Calculated properties

Within HSEsol, gallium aluminum arsenide (GaAl3As4) (P-43m) is found to have an ion-clamped dielectric constant of 8.82, a wavenumber of the lowest optical phonon at the Γ point of 90 cm^-1 and a highest zone-centre phonon wavenumber with the longitudinal-optical (LO) correction of 403 cm^-1.
Within HSEsol, magnesium aluminum tin arsenide (MgAl2SnAs4) (I-42m) is found to have an ion-clamped dielectric constant of 8.84, a wavenumber of the lowest optical phonon at the Γ point of 81 cm^-1 and a highest zone-centre phonon wavenumber with the longitudinal-optical (LO) correction of 376 cm^-1.
Within r2SCAN, C2CdO6Rb2 (R-3m) is found to have an ion-clamped dielectric constant of 2.71, a wavenumber of the lowest optical phonon at the Γ point of 66 cm^-1, a highest zone-centre phonon wavenumber with the longitudinal-optical (LO) correction of 1527 cm^-1 and an average frequency ω_avg of the polar lattice vibrations of 145 cm^-1.
Cu2MgSiS4 (Pmn21) was studied in r2SCANh, where its ion-clamped dielectric constant equals 5.57, its wavenumber of the lowest optical phonon at the Γ point equals 62 cm^-1 and its highest zone-centre phonon wavenumber with the longitudinal-optical (LO) correction equals 560 cm^-1.
Within r2SCAN, As2SeTe2 (R-3m) is found to have an ion-clamped dielectric constant of 32.89.
copper scandium sulfide (Cu3ScS3) (R-3) was studied in HSE06, where its ion-clamped dielectric constant equals 8.22, its wavenumber of the lowest optical phonon at the Γ point equals 76 cm^-1 and its highest zone-centre phonon wavenumber with the longitudinal-optical (LO) correction equals 348 cm^-1.
Al2SnO5 (Cmcm) was studied in r2SCANh, where its ion-clamped dielectric constant equals 3.14, its wavenumber of the lowest optical phonon at the Γ point equals 123 cm^-1 and its highest zone-centre phonon wavenumber with the longitudinal-optical (LO) correction equals 933 cm^-1.
cadmium zinc telluride (Cd3ZnTe4) (P-43m) was studied in HSEsol, where its ion-clamped dielectric constant equals 7.30, its wavenumber of the lowest optical phonon at the Γ point equals 39 cm^-1 and its highest zone-centre phonon wavenumber with the longitudinal-optical (LO) correction equals 184 cm^-1.
Within r2SCAN, As2Bi24O41 (P222) is found to have an ion-clamped dielectric constant of 5.50, a frequency of the lowest-lying optical mode of 22 cm^-1 and a highest zone-centre phonon wavenumber with the longitudinal-optical (LO) correction of 784 cm^-1.
AgInSSe (I212121) was studied in r2SCAN, where its ion-clamped dielectric constant equals 7.38.
Experimentally, Mg2Si (Fm-3m) has an electronic permittivity of 13.3 (300 K, quoted from Madelung's handbook). Within r2SCAN, antifluorite Mg2Si is found to have an ion-clamped dielectric constant of 12.72, a wavenumber of the lowest optical phonon at the Γ point of 266 cm^-1 and a highest zone-centre phonon wavenumber with the longitudinal-optical (LO) correction of 355 cm^-1.
Cu2GeMgSe4 (Pmn21) was studied in r2SCAN, where its ion-clamped dielectric constant equals 8.76, its wavenumber of the lowest optical phonon at the Γ point equals 43 cm^-1, its highest zone-centre phonon wavenumber with the longitudinal-optical (LO) correction equals 308 cm^-1 and its reciprocal effective permittivity for polarons (1/ε∞ − 1/ε0) equals 0.0206.
Within HSE06, on the structure from r2SCAN+U, scandium vanadium oxide (Sc3VO6) (Ia-3) is found to have an ion-clamped dielectric constant of 4.10.
Within r2SCAN0, lithium palladium fluoride (Li2PdF6) (P42/mnm) is found to have an ion-clamped dielectric constant of 2.55, a wavenumber of the lowest optical phonon at the Γ point of 55 cm^-1 and a highest zone-centre phonon wavenumber with the longitudinal-optical (LO) correction of 697 cm^-1.
cubic pyrochlore Ca2O7Ta2 was studied in r2SCAN, where its ion-clamped dielectric constant equals 4.48, its wavenumber of the lowest optical phonon at the Γ point equals 53 cm^-1 and its highest zone-centre phonon wavenumber with the longitudinal-optical (LO) correction equals 911 cm^-1.
chromium tantalum oxide (CrTaO4) (I41md) was studied in HSE06, on the structure from r2SCAN+U, where its ion-clamped dielectric constant equals 4.94.
indium titanium oxide (In2Ti2O7) (Fd-3m) was studied in r2SCANh, where its ion-clamped dielectric constant equals 5.57, its wavenumber of the lowest optical phonon at the Γ point equals -79 cm^-1 and its highest zone-centre phonon wavenumber with the longitudinal-optical (LO) correction equals 827 cm^-1.
Within r2SCAN, LaGeBO5 (P31) is found to have an ion-clamped dielectric constant of 3.46, a wavenumber of the lowest optical phonon at the Γ point of 89 cm^-1, a highest zone-centre phonon wavenumber with the longitudinal-optical (LO) correction of 1104 cm^-1, a lowest polar transverse optical phonon frequency ωTO of 89 cm^-1 and a birefringence Δn at zero frequency of 0.059.
Within r2SCANh, barium molybdenum oxide (BaMo3O10) (P21/c) is found to have an ion-clamped dielectric constant of 4.16, a wavenumber of the lowest optical phonon at the Γ point of 40 cm^-1 and a highest zone-centre phonon wavenumber with the longitudinal-optical (LO) correction of 1028 cm^-1.
Within r2SCAN, magnesium zinc oxide (MgZnO2) (P3m1) is found to have an ion-clamped dielectric constant of 3.44, a wavenumber of the lowest optical phonon at the Γ point of 135 cm^-1, a highest zone-centre phonon wavenumber with the longitudinal-optical (LO) correction of 666 cm^-1 and an average frequency ω_avg of the polar lattice vibrations of 425 cm^-1.
Within HSEsol, AsInS3 (Cmc21) is found to have an ion-clamped dielectric constant of 8.38, a wavenumber of the lowest optical phonon at the Γ point of 29 cm^-1 and a highest zone-centre phonon wavenumber with the longitudinal-optical (LO) correction of 370 cm^-1.
Ba2N2O11Ti6 (Cm) was studied in r2SCANh, where its ion-clamped dielectric constant equals 5.37, its wavenumber of the lowest optical phonon at the Γ point equals 76 cm^-1 and its highest zone-centre phonon wavenumber with the longitudinal-optical (LO) correction equals 904 cm^-1.
Within r2SCAN+U, Mo2O11TeZn3 (C2/m) is found to have an ion-clamped dielectric constant of 4.34, a wavenumber of the lowest optical phonon at the Γ point of 58 cm^-1, a highest zone-centre phonon wavenumber with the longitudinal-optical (LO) correction of 975 cm^-1 and an average frequency ω_avg of the polar lattice vibrations of 159 cm^-1.
Within HSE06, on the structure from r2SCAN, Eu2O4Si (P21/c) is found to have an ion-clamped dielectric constant of 3.55.